Computed values

TaP in Fm3̄m / DFT-PBEsol / density of states within about 0.2 eV of the Fermi energy: 0.677 states/eV per atom / mean magnitude of the group velocity on the Fermi surface: 7.228 10⁵ m/s / arithmetic mean of the Voigt and Reuss shear moduli: 83.98 GPa / VRH-averaged elastic modulus E: 221.1 GPa / relative energy E_rel vs. the WC-type polymorph: 532.8 meV atom⁻¹ / ν (Hill average): 0.316
AlAs in P6₃/mmc, at a pressure of 2 GPa / rev-vdW-DF2 / mean atomic volume: 23.4 Å^3/atom [measured: AlAs (F-43m) at ambient pressure: volume = 22.67 Å³/atom (diffraction)]